Calculated properties

## Zn2SeTe (space group Pmmm)
r²SCAN results
enthalpy of formation: -0.33 eV/atom

## Ti3Nb3Al2C4 (titanium niobium aluminum carbide) (space group P3m1), +0.5% biaxial strain in the (0001) plane
LDA results
D(E) averaged from about 0.4 eV below to about 0.4 eV above EF: 0.326 states/eV per atom

## MgZn3S2Se2 (space group P3m1)
LDA results
volume: 21.1 Å^3/atom

## Ba2ZrSnO6 (barium zirconium tin oxide) (space group Fm-3m)
PW91 results
volume: 14.9 Å^3/atom

## MoWS4 (molybdenum tungsten sulfide) (space group P-6m2), +0.5% biaxial strain in the (0001) plane
PBE+D3(BJ) results
volume: 17.5 Å^3/atom

## Co (space group Fm-3m)
GGA-PBE results
remark: doubtful
D(E) averaged from about 0.4 eV below to about 0.4 eV above EF: 2.284 states/eV per atom

## Ni3Fe intermetallic (space group C2/m)
GGA-PBEsol results
volume: 10.6 Å^3/atom
measured: Ni3Fe (Pm-3m): volume = 11.14 Å³/atom (diffraction)

## GeSiC2 (space group P-4m2)
GGA-PBEsol results
hole conductivity effective mass (directional harmonic mean): 0.402 m0

## Ba4InNbO8 (barium indium niobium oxide) (space group C2/m), at 12 GPa
r²SCAN results
unit-cell edge length a: 13.68 Å
unit-cell parameter b: 4.030 Å
lattice constant c: 8.104 Å
crystallographic density Dx: 6.899 g/cm³
average nearest-neighbor distance ⟨dNN⟩: 2.159 Å
shortest In–neighbor distance in the first coordination shell: 2.015 Å

## Mg2NiCd2Zn intermetallic (space group F222), +2% uniaxial strain along [100]
r²SCAN results
unit-cell edge length a: 5.457 Å
unit-cell parameter b: 8.586 Å
lattice constant c: 18.36 Å
crystallographic density Dx: 6.140 g/cm³
average nearest-neighbor distance ⟨dNN⟩: 2.636 Å
shortest Cd–neighbor distance in the first coordination shell: 2.692 Å

## elpasolite cesium sodium indium chloride
LAK results
volume: 29.1 Å^3/atom

## Ir2PtPdSi4 (space group Pm)
GGA-PBEsol results
enthalpy of formation: -0.76 eV/atom

## L10 NiFe (space group P4/mmm)
GGA-PBEsol results
unscreened plasma frequency along c: 6.373 eV
direction-averaged ρλ: 6.976 10⁻¹⁶ Ω m²
ρλ perpendicular to the c-axis: 6.660 10⁻¹⁶ Ω m²
ρ0λ along c: 7.708 10⁻¹⁶ Ω m²

## L12 AuAg3 (space group Pm-3m)
GGA-PBEsol results
crystallographic density Dx: 12.95 g/cm³
average nearest-neighbor distance ⟨dNN⟩: 2.868 Å
unit-cell edge length a: 4.056 Å
average Ag-site bond length (12 nearest neighbors): 2.868 Å

## BaSrZr2O6 (barium strontium zirconium oxide) (space group I-42m)
GGA-PBEsol results
average electron effective mass: 0.69 m0

## TiWO5 (titanium tungsten oxide) (space group I4mm)
GGA-PBE results
volume: 17.8 Å^3/atom

## NiO (nickel oxide) (space group R-3m), +3% biaxial strain in the (0001) plane, other dimensions held
AM05+U results
maximum atom-resolved spin moment: 1.685 μB
measured: unstrained NiO (rhombohedral, R-3m): ordered moment = 2 μB (for Ni, neutron diffraction)

## GeSn2SSe2 (space group P3m1)
PET-OMAD-S (machine-learned potential) results
lowest q = 0 optical phonon frequency ν_opt (minus sign if imaginary): 41.56 cm^-1

## PtSO (space group R3m)
PBE+D3(BJ) results
lowest q = 0 optical phonon frequency ν_opt (minus sign if imaginary): 354.7 cm^-1
relative permittivity εr (electronic contribution, averaged over directions): 9.631

## Ga2PSb (space group P3m1)
HSEsol results
computed energy gap: 0.00 eV

## PtPdSi2 (space group P21/m), -2% biaxial strain in the (010) plane
GGA-PBE results
computed energy gap: 0.00 eV

## YPaO4 (yttrium protactinium oxide) (space group I4_1/amd), +4.5% biaxial strain in the (001) plane
GGA-PBEsol results
hole conductivity effective mass (directional harmonic mean): 1.106 m0
total energy per atom referenced to zero strain: 65.05 meV atom⁻¹
mean in-plane stress σ∥ (positive = tensile): 17.23 GPa

## RuCoSi4 (ruthenium cobalt silicide) (space group P4/mmm), at 16 GPa
LDA results
computed energy gap: 0.00 eV

## ZrTi3Se8 (zirconium titanium selenide) (space group P-4m2), -2% biaxial strain in the (100) plane
MACE-MPA-0 (machine-learned potential) results
total energy per atom referenced to zero strain: 3.430 meV atom⁻¹
mean in-plane stress σ∥ (positive = tensile): -1.247 GPa